DFT results

Cu3Pd5 (Cmmm) / r2SCAN meta-GGA / a-axis lattice constant 7.403 Å / b-axis length 7.732 Å / c-axis lattice parameter 3.837 Å
PtSSe3Zr, nanosheet / r2SCAN meta-GGA / a-axis lattice constant 3.707 Å / b-axis length 6.156 Å / thickness between the outermost atoms 3.244 Å
9R-BaO3Ru (R-3m), Co substituting for Ru (site 1 of 2), 16.7% Co doping / r2SCAN meta-GGA / a-axis lattice constant 5.744 Å / c-axis lattice parameter 21.49 Å / average distance from the dopant site to its 6 nearest neighbors 1.913 Å / change in cell volume per atom -0.565 %
CoNb (Pnma) / r2SCAN meta-GGA / a-axis lattice constant 5.656 Å / b-axis length 3.979 Å / c-axis lattice parameter 5.030 Å / crystal density 8.908 g/cm³ / mean nearest-neighbour distance 2.517 Å / smallest interatomic separation 2.517 Å
In3Mg2Pd4 (P-3m1) / r2SCAN meta-GGA / a-axis lattice constant 4.570 Å / c-axis lattice parameter 8.685 Å
CsF4MgTl (I4mm) / r2SCAN meta-GGA / a-axis lattice constant 4.066 Å / c-axis lattice parameter 14.91 Å
C15 Cr2Nb, Zr substituting for Nb, substitution level 1/8 / r2SCAN meta-GGA / a-axis lattice constant 6.937 Å / average distance from the dopant site to its 16 nearest neighbors 2.923 Å / change in cell volume per atom 1.032 %
FeGa2MgRu4 (P4/mmm) / DFT (PBEsol) (remark: not the ground state) / a-axis lattice constant 4.202 Å / c-axis lattice parameter 6.048 Å
Ti4Ag3 (I4/mmm), Hf substituting for Ti (site 1 of 2), 1 in 20 / r2SCAN meta-GGA / a-axis lattice constant 2.922 Å / c-axis lattice parameter 28.30 Å / average distance from the dopant site to its 12 nearest neighbors 2.923 Å / change in cell volume per atom 0.903 %
HfNbV2C4 (R3m), Mn substituting for V (site 1 of 4), 8.33% Mn / r2SCAN meta-GGA / a-axis lattice constant 3.101 Å / c-axis lattice parameter 59.87 Å / average distance from the dopant site to its 6 nearest neighbors 2.117 Å / change in cell volume per atom 0.009 %
Ag2RuZn5 (C2/m) / r2SCAN meta-GGA / a-axis lattice constant 5.503 Å / b-axis length 5.500 Å / c-axis lattice parameter 8.142 Å
CKNSe (P21/c), Na substituting for K, substitution level 1/8 / HSE06 hybrid DFT / a-axis lattice constant 4.548 Å / b-axis length 7.731 Å / c-axis lattice parameter 12.04 Å / average distance from the dopant site to its 3 nearest neighbors 2.524 Å / change in cell volume per atom -3.340 %
Y4Ir7Ge6 (Im-3m) / r2SCAN meta-GGA / a-axis lattice constant 8.360 Å [measured: a = 8.324 Å (U4Re7Si6 type)]
GeSb2Te4 (Pbam) / r2SCAN+rVV10 / a-axis lattice constant 8.023 Å / b-axis length 14.02 Å / c-axis lattice parameter 4.161 Å / crystal density 5.867 g/cm³ / mean nearest-neighbour distance 2.841 Å / average layer-to-layer distance 7.008 Å [measured: GeSb2Te4 (stable, layered, R-3m): density = 6.467 g/cm³ (calculated from lattice parameters)]
Ba2Cu5LaS6 (C2/m), Sb substituting for S (3-fold site), substitution level 1/12 / r2SCAN meta-GGA / a-axis lattice constant 13.82 Å / b-axis length 4.122 Å / c-axis lattice parameter 10.42 Å / average distance from the dopant site to its 3 nearest neighbors 2.567 Å / change in cell volume per atom 1.579 %
HoIn3 (Pm-3m) / DFT (PBEsol) / a-axis lattice constant 4.560 Å [measured: a = 4.573 Å (diffraction)]
ScZn2 (P63/mmc), Cd substituting for Zn (6-fold site), 1 in 24 / r2SCAN meta-GGA / a-axis lattice constant 5.238 Å / c-axis lattice parameter 8.451 Å / average distance from the dopant site to its 6 nearest neighbors 2.689 Å / change in cell volume per atom 1.278 %
CdIn4MgO8 (C2/m), Ti substituting for In (6-fold site), substitution level 1/8 / r2SCAN meta-GGA / a-axis lattice constant 10.92 Å / b-axis length 6.403 Å / c-axis lattice parameter 6.328 Å / average distance from the dopant site to its 6 nearest neighbors 2.008 Å / change in cell volume per atom -1.065 %
Hf5Rh4Zn (P4/mmm) / r2SCAN meta-GGA / a-axis lattice constant 3.314 Å / c-axis lattice parameter 15.75 Å / crystal density 13.14 g/cm³ / mean nearest-neighbour distance 2.817 Å / smallest interatomic separation 2.812 Å
HgMgSe4Zn2 (I-42m), Ag substituting for Zn, substitution level 1/8 / r2SCAN meta-GGA / a-axis lattice constant 5.814 Å / c-axis lattice parameter 12.01 Å / average distance from the dopant site to its 4 nearest neighbors 2.603 Å / change in cell volume per atom 0.864 %
InBiO4 (P2/c), Zn substituting for In, 1 in 4 / r2SCAN meta-GGA / a-axis lattice constant 4.846 Å / b-axis length 5.942 Å / c-axis lattice parameter 5.383 Å / average distance from the dopant site to its 6 nearest neighbors 2.094 Å / change in cell volume per atom -1.073 %
Li2O (P42/mnm), S substituting for O, substitution level 1/8 / HSE06 hybrid DFT / a-axis lattice constant 4.398 Å / c-axis lattice parameter 3.163 Å / average distance from the dopant site to its 6 nearest neighbors 2.219 Å / change in cell volume per atom 9.845 %
Ti2Pt2GeSi (R3m), Hf substituting for Ti (site 1 of 4), 25% Hf / HSE06 hybrid DFT / a-axis lattice constant 4.201 Å / c-axis lattice parameter 41.22 Å / average distance from the dopant site to its 4 nearest neighbors 2.633 Å / change in cell volume per atom 2.803 %
Ba2CuGa7 (Cmm2), Al substituting for Ga (site 2 of 5), substitution level 1/21 / r2SCAN meta-GGA / a-axis lattice constant 6.346 Å / b-axis length 6.355 Å / c-axis lattice parameter 10.85 Å / average distance from the dopant site to its 5 nearest neighbors 2.684 Å / change in cell volume per atom 0.258 %
SSb6Te8 (Cm) / r2SCAN+D3(BJ) / a-axis lattice constant 7.333 Å / b-axis length 12.71 Å / c-axis lattice parameter 10.57 Å
Ga2AlN2As (Pm) / r2SCAN meta-GGA / a-axis lattice constant 5.962 Å / b-axis length 3.437 Å / c-axis lattice parameter 8.431 Å
Mo3NbTaW (P21/m) / r2SCAN meta-GGA / a-axis lattice constant 7.158 Å / b-axis length 3.195 Å / c-axis lattice parameter 9.058 Å / crystal density 12.61 g/cm³ / mean nearest-neighbour distance 2.732 Å / β (conventional cell) 108.6 deg
TlSe-type GaInTe2 (I4/mcm), Ge substituting for Ga, substitution level 1/8 / r2SCAN meta-GGA / a-axis lattice constant 8.557 Å / c-axis lattice parameter 6.775 Å / average distance from the dopant site to its 4 nearest neighbors 2.700 Å / change in cell volume per atom 0.140 %
chalcopyrite CuInS2 (I-42d) / r2SCAN meta-GGA / a-axis lattice constant 5.523 Å / c-axis lattice parameter 11.12 Å [measured: a = 5.523 Å (chalcopyrite)]
C4Ga4Mn2MoTa5 (P3m1), mid pair / DFT (PBEsol) / a-axis lattice constant 6.103 Å / c-axis lattice parameter 12.97 Å / shortest Mo–Mo distance 4.272 Å
Fe6SiSn (P4/mmm) / DFT (PBEsol) / a-axis lattice constant 3.960 Å / c-axis lattice parameter 5.990 Å
C3HfSi2 (Imm2), Lu substituting for Hf, substitution level 1/9 / r2SCAN meta-GGA / a-axis lattice constant 3.212 Å / b-axis length 9.915 Å / c-axis lattice parameter 4.542 Å / average distance from the dopant site to its 4 nearest neighbors 2.271 Å / change in cell volume per atom 0.312 %